compound  symmetry  case  functional  remark  result  measured
BiSn  I-4m2, No. 119  +3.6% equibiaxial strain in (100)  PET-OMat-S (machine-learned potential)  -  strain energy per atom 9.611 meV atom⁻¹; avg. in-plane stress (+ = tension) 1.421 GPa  -
HfTiO4  P2/c  -  DFT-PBEsol  -  unit-cell parameter a 5.459 angstrom; length of lattice vector b 5.469 angstrom; c-axis length 5.728 angstrom; calculated density 6.398 g/cc; average nearest-neighbor distance 1.945 angstrom; conventional unit-cell parameter β 118.2 degrees  HfTiO4 (Pbcn): density = 7.21 g/cm³
HfO8Ti3  Cm, No. 8  -  WC  doubtful  average electron effective mass 2.44 m₀  -
C4MoNVW3  Cm, No. 8  +2.25% uniaxial deformation along [100]  SCAN  -  D(E) averaged from about 0.2 eV below to about 0.2 eV above E_F 0.146 states/eV per atom  -
BaHfO6SrZr  F-43m, No. 216  -  DFT-r2SCAN  -  calculated band gap 3.99 eV  -
AlGaIn2O6  Cm, No. 8  -  SevenNet-l3i5 (machine-learned potential)  -  formation energy from the elements -1.87 eV atom⁻¹  -
CoH3Pb  Cmcm, No. 63  at a pressure of 3 GPa  rVV10  -  average volume per atom 10.9 Å³ per atom  -
tetradymite-type Sb2SeTe2  R-3m, No. 166  +1.5% equibiaxial strain in (0001)  MACE-MPA-0+D3(BJ) (machine-learned potential)  without LO-TO splitting  top zone-centre optical mode 175 1/cm  unstrained Sb2SeTe2 (rhombohedral tetradymite-type, R-3m): highest zone-centre phonon = 168 cm⁻¹ (300 K, polarised micro-Raman)
S3SeW2  Pmm2, No. 25  -  PBE+D3(BJ)  -  unit-cell parameter a 3.183 angstrom; length of lattice vector b 12.32 angstrom; c-axis length 5.509 angstrom; calculated density 8.340 g/cc; average nearest-neighbor distance 2.427 angstrom  -
VCo2NiSi8  P4/mmm  at 4 GPa  DFT-PBEsol  -  average volume per atom 13.1 Å³ per atom  -
InLuO7Si2  C2, No. 5  -  DFT-PBEsol  -  formation energy from the elements -2.79 eV atom⁻¹  -
LaSnZn  Ima2, No. 46  +0.8% uniaxial deformation along [010]  PET-MAD-S 1.6 (machine-learned potential)  doubtful: it relaxed to a cell whose proportions differ from the given one's by over 8%  average volume per atom 26.4 Å³ per atom  -
AlAs2In3Sb2  C2, No. 5  -0.8% equibiaxial strain in (100)  DFT-HSE06  -  calculated band gap 0.64 eV  -
h-BN  -  uniaxial strain ∥ [0001]: +3%, transverse dimensions constant  r²SCAN+rVV10  doubtful  orientationally averaged effective hole mass (harmonic average) 1.070 m₀  -
Ga3InN4  Pm-3m, No. 221  -  DFT (LDA)  -  D(E) averaged from about 0.2 eV below to about 0.2 eV above E_F 0.072 states/eV per atom; G_VRH 134.7 GPa; Young's modulus E in the Hill approximation 336.6 GPa; C11 338.7 GPa; C12 166.1 GPa; C44 181.6 GPa  -
AlInSb2  P3m1, No. 156  -  DFT-r2SCAN  -  lowest zone-center optical phonon frequency (negative if imaginary) 40.00 1/cm  -
Cu2GaScO4  P-3m1  on the lattice of Cu2GaAlO4  DFT-PBEsol  without LO-TO splitting  top zone-centre optical mode 836 1/cm  -
MoReSSe3  P3m1, No. 156  -  DFT (LDA)  -  net magnetization 0.00 μB/atom  -
Al2AsP  P3m1, No. 156  fixed Ga2PAs cell  B3LYP  -  calculated E_g (direct) 3.230 eV  -
AgTi2  I4/mmm, No. 139  -  DFT-PBEsol  -  average volume per atom 16.6 Å³ per atom  -
MoN2W  P-3m1, No. 164  at a pressure of 8 GPa  DFT-PBE  -  unit-cell parameter a 2.832 angstrom; c-axis length 5.718 angstrom; calculated density 12.87 g/cc; average nearest-neighbor distance 2.169 angstrom; minimum distance from Mo to its nearest neighbors 2.177 angstrom; first-shell Mo bond distance (max.) 2.177 angstrom  -
antiperovskite Sc3InB  Pm-3m  at 12 GPa  DFT-r2SCAN  -  unit-cell parameter a 4.508 angstrom; calculated density 4.721 g/cc; average nearest-neighbor distance 2.441 angstrom; minimum distance from B to its nearest neighbors 2.254 angstrom; first-shell B bond distance (max.) 2.254 angstrom; relative change in volume ΔV/V_0 -11.05 %  Sc3InB (Pm-3m) at ambient pressure: a = 4.56 Å (diffraction)
AgLiTe  Pnma, No. 62  -  DFT-PBEsol  -  average electron effective mass 0.31 m₀  -
Li2TaNbO6  R-3  -3.6% uniaxial strain along [0001], other dimensions held  SevenNet-0 (machine-learned potential)  -  strain energy per atom 10.60 meV atom⁻¹; applied uniaxial stress (σ > 0 for tension) -8.604 GPa  -
TiCuAl  I4mm  -  DFT-PBEsol  without LO-TO splitting  top zone-centre optical mode 305 1/cm  -
TlInN2  P3m1  -1% biaxial strain in the (10-10) plane  DFT-PBE  -  average volume per atom 17.4 Å³ per atom  -
Al2Cu  I4/mmm, No. 139  -  AM05  -  D(E) averaged from about 0.2 eV below to about 0.2 eV above E_F 0.350 states/eV per atom; average v_F 11.38 10⁵ m/s  -
ScTaB2  Pmn21  +1.5% biaxial strain in the (010) plane  DFT-PBEsol  -  average volume per atom 12.1 Å³ per atom  -
O6SeTe  Pmma, No. 51  -  PET-OMat-S (machine-learned potential)  without LO-TO splitting  top zone-centre optical mode 813 1/cm  -
MoS5Se3W3  Pm, No. 6  -  rev-vdW-DF2  -  orientationally averaged effective hole mass (harmonic average) 0.819 m₀  -
MgSnO3  R3c  -  GW (G0W0@PBE)  -  calculated E_g (direct) 4.239 eV  -
Co2GaLiO4  C2/m, No. 12  -  DFT (LDA)  doubtful  D(E) averaged from about 0.2 eV below to about 0.2 eV above E_F 0.099 states/eV per atom  -